LDA gives C2 Nb1 Zr1 (space group #156) (remark: doubtful: it includes the strain energy of another functional's geometry) an enthalpy of formation of -0.25 eV/atom. PBEsol gives 2H-CuAlO2 (space group P63/mmc) an enthalpy of formation of -2.12 eV/atom. rev-vdW-DF2 gives ordered Sn$_{0.5}$Ge$_{0.5}$Se (space group #26) (+1% isotropic strain within the (001) plane) an a-axis length of 4.073 Å, a unit cell dimension b of 4.490 Å, a lattice parameter c of 11.29 Å, a calculated density of 5.620 g/cm3, an average nearest-neighbor distance of 2.640 Å and a shortest Sn–neighbor distance in the first coordination shell of 2.808 Å. PBE predicts that ScYN2 (space group C2/m) has a lowest zone-center optical phonon frequency (negative if imaginary) of 91.64 1/cm. SevenNet-l3i5 (machine-learned potential) predicts that w-BN has a lowest zone-center optical phonon frequency (negative if imaginary) of 429.4 1/cm. r2SCAN predicts that ScTaO4 (space group Cmc21) (at 5 GPa) (remark: doubtful) has a conduction-band effective mass of 2.00 m_0. PBEsol predicts that Br3 Cs2 I3 Pb2 (space group #47) (under 0.5 GPa pressure) has a computed electronic band gap of 1.02 eV. In experiments on Br3 Cs2 I3 Pb2 (alloy, Pnma), the band gap is 2.17 eV (film, 295 K, optical absorption). PBEsol gives HfZrC2 (space group P4/mmm) a calculated density of 9.772 g/cm3 and an average nearest-neighbor distance of 2.319 Å. Tersoff (force field) gives GeSi5 (space group P3m1) (remark: without LO-TO splitting) a highest optical phonon frequency at Γ of 527 1/cm. PBEsol gives ordered Sc$_{0.8}$Al$_{0.2}$N (space group #166) (-1.2% isotropic strain within the (0001) plane) a mean atomic volume of 10.4 Å3/atom. PBE+D3 gives Cu (space group Fm-3m) an electronic DOS in a window of about ±0.2 eV centered on the Fermi energy of 0.297 states/eV per atom and a ⟨v$_{F}$⟩ of 10.92 10⁵ m/s. r2SCAN gives ScGaO3 (space group P63/mmc) (-2% uniaxial strain along [0001]) a computed E$_{g}$^dir of 3.788 eV. PET-OMat-S (machine-learned potential) gives C3 Ge2 Si4 Sn1 (space group #160) (under 1.5 GPa pressure) a mean atomic volume of 15.4 Å3/atom. r2SCAN gives Bi1 Na1 O6 Ti2 (space group #99) (+0.5% isotropic strain within the (001) plane) (remark: doubtful) a conduction-band effective mass of 0.86 m_0. PBEsol gives ordered In$_{0.5}$Ga$_{0.5}$Te (space group #140) (under uniaxial strain of +1.6% in the [001] direction) an a-axis length of 8.223 Å, a lattice parameter c of 6.786 Å, a calculated density of 6.365 g/cm3, an average nearest-neighbor distance of 2.846 Å, a shortest In–neighbor distance in the first coordination shell of 3.393 Å and a distance from indium to the furthest atom in its first coordination sphere of 3.473 Å. LAK predicts that C36 NbCo$_{2}$ (space group #194) has an electronic DOS in a window of about ±0.4 eV centered on the Fermi energy of 1.354 states/eV per atom. PBEsol predicts that La1 Lu1 O3 (space group #156) (-1% isotropic strain within the (0001) plane) has an a-axis length of 3.710 Å, a lattice parameter c of 5.942 Å, a calculated density of 8.483 g/cm3, an average nearest-neighbor distance of 2.268 Å, a shortest La–neighbor distance in the first coordination shell of 2.311 Å and a distance from lanthanum to the furthest atom in its first coordination sphere of 2.636 Å. WC gives As2 Cu1 Ga1 Rb1 (space group #115) (remark: doubtful) an electronic DOS in a window of about ±0.2 eV centered on the Fermi energy of 0.205 states/eV per atom. r2SCAN+rVV10 predicts that cubic perovskite CsCaCl3 (space group Pm-3m) has a mean atomic volume of 30.9 Å3/atom. PBE gives Co5 Mn3 (space group #229) a total magnetic moment per atom of 2.13 Bohr magnetons per atom. LDA predicts that O4 Sn1 Zn3 (space group #8) has a conduction-band effective mass of 0.61 m_0. LDA gives As1 Ba1 Ni1 O6 Sr1 (space group #216) (+3% [001] uniaxial strain, lateral dimensions fixed) (remark: doubtful) an electronic DOS in a window of about ±0.2 eV centered on the Fermi energy of 0.540 states/eV per atom. HSE06+D3(BJ) gives Cd1 Mg1 S4 Zn2 (space group #156) (+1.5% biaxial (0001) strain at constant perpendicular cell length) a computed electronic band gap of 2.74 eV. PBE+rVV10L predicts that WReTe4 (space group Pm) (remark: doubtful: it includes the strain energy of another functional's geometry) has an enthalpy of formation of -0.01 eV/atom. PBE0@PBE predicts that Ge1 O6 Si2 (space group #21) (+2.4% isotropic strain within the (100) plane) has a computed electronic band gap of 7.04 eV. LDA predicts that Ir1 Ni1 W2 (space group #47) has an electronic DOS in a window of about ±0.2 eV centered on the Fermi energy of 0.729 states/eV per atom and a ⟨v$_{F}$⟩ of 3.858 10⁵ m/s. WC gives rock-salt HfC (space group #225) (-0.5% isotropic strain within the (110) plane) an electronic DOS in a window of about ±0.2 eV centered on the Fermi energy of 0.145 states/eV per atom. PBEsol predicts that Au1 Bi1 Cu1 In1 (space group #156) has a mean atomic volume of 21.4 Å3/atom. HSE06 predicts that beta-HgS (space group F-43m) (on the lattice of CdS) has a computed E$_{g}$^dir of 0.476 eV. When HgS (F-43m) is measured, the optical gap is 0.54 eV (film, absorption edge from transmission and reflection). HSE06@PBE predicts that Al2 Ga1 O6 Y1 (space group #155) has a computed electronic band gap of 4.36 eV. PBE+D3(BJ) gives Hf4PtS2Se8 (space group P3m1) an enthalpy of formation of -1.20 eV/atom. GFN1-xTB (tight binding) gives ordered Sn$_{0.25}$Ge$_{0.375}$Si$_{0.375}$ (space group #156) a modulus of rigidity (Hill average) of 17.89 GPa, an E$_{VRH}$ of 49.19 GPa, an elastic stiffness c11 of 85.82 GPa, an elastic stiffness c12 of 57.51 GPa, an elastic stiffness c13 of 43.93 GPa and an elastic stiffness c33 of 132.4 GPa.